Calculated properties

Cu (Fm-3m) (-1.6% biaxial strain in the (001) plane) was studied in RPBE, where its DOS near E_F (about ±0.2 eV) equals 0.298 states/eV per atom, its ⟨v_F⟩ equals 11.20 10⁵ m/s, its ħω_p (directional average) equals 8.966 eV, its Drude plasma frequency for light polarized in the basal plane equals 8.944 eV, its bare c-axis plasma frequency ω_p,c equals 9.008 eV and its ρ_0λ averaged over transport directions equals 6.883 10⁻¹⁶ Ω m². In the lab, unstrained Cu (Fm-3m) shows a plasma energy of 8.8 eV (Drude fit to optical data), a plasma energy of 8.9 eV and a plasma energy of 8.4 eV (300 K, infrared Drude fit).